Calculated properties

Calculations on MoGeSi (Fdd2) with GGA-PBEsol yield an average volume per atom of 14.1 A^3/atom.

Calculations on AlTaO4 (Cmc21) with SevenNet-l3i5 (machine-learned potential) yield an average volume per atom of 12.2 A^3/atom. When AlTaO4 (C2/m) is measured, the volume is 11.73 Å³/atom (diffraction).

Calculations on BeCdHgSe3 (P3m1) with PET-OMat-S (machine-learned potential) yield a lowest optical phonon frequency at Γ (imaginary shown as negative) of 22.29 cm-1.

Calculations on CrMoO6 (P21/m) with HSEsol yield a computed bandgap of 2.69 eV.

With LDA, we obtain for Sn2Pb3Si3 (Pm) a DOS near EF (about ±0.2 eV) of 0.339 states/eV per atom.

Calculations on VPt2Si3 (Pmc21) with WC (remark: doubtful: it includes the strain energy of another functional's geometry) yield an E_form of -0.67 eV/atom.

Calculations on Nb2VN3 (P-6m2) (+1.2% biaxial strain in the (0001) plane) with CHGNet 0.3.0 (machine-learned potential) yield a strain-induced change in total energy of 3.708 meV atom⁻¹ and a direction-averaged in-plane stress σip (positive for tension) of 3.875 GPa.

With GGA-PBEsol, we obtain for Fe3Co3Pt2 (Pmmm) (ε_[100] = +2.25%, uniaxial) a DOS near EF (about ±0.2 eV) of 1.001 states/eV per atom, an electron spin polarization in an energy window around EF of -56.49 %, a max. atomic spin moment ms of 2.780 μB and a strain-induced change in total energy of 2.915 meV atom⁻¹.